Calculated properties

Task: estimate the DFT (LDA) result for bismuth sulfobromide (BiSBr) [P-1].
Answer: atomic volume 26.3 A^3/atom
In the lab, BiSBr (Pnma) shows a volume of 26.00 Å³/atom (diffraction).

Q: What does DFT-PBEsol give for intermetallic InAu5Al [P4/mmm]?
A: The formation enthalpy is -0.22 eV atom⁻¹.

Task: estimate the DFT-PBEsol result for Mg2NF [R-3m].
Answer: formation enthalpy -1.78 eV atom⁻¹

Task: estimate the MACE-MPA-0 (machine-learned potential) result for strontium zinc gallium silicide (SrZn2GaSi) [I4mm] (remark: without LO-TO splitting).
Answer: highest phonon wavenumber at q = 0 (without LO–TO splitting) 292 1/cm

Task: estimate the DFT-HSE06 result for TiGa2Al [I-4m2].
Answer: lowest optical phonon frequency at Γ (imaginary shown as negative) 130.3 1/cm

Q: What does DFT-HSE06 give for yttrium scandium indium telluride (YSc2In3Te6) [C2/m] (remark: doubtful: so small a gap may close between the k-points)?
A: The calculated energy band gap is 0.10 eV.

Task: estimate the r2SCAN+D3(BJ) result for Nb2Se [P4/nmm].
Answer: density of states N(E) averaged over approximately EF ± 0.2 eV 0.549 states/eV per atom

Q: What does PET-OMat-S (machine-learned potential) give for NbVAu2 [P4/mmm] (-1.5% biaxial strain in the (110) plane)?
A: The lowest optical phonon frequency at Γ (imaginary shown as negative) is 73.58 1/cm.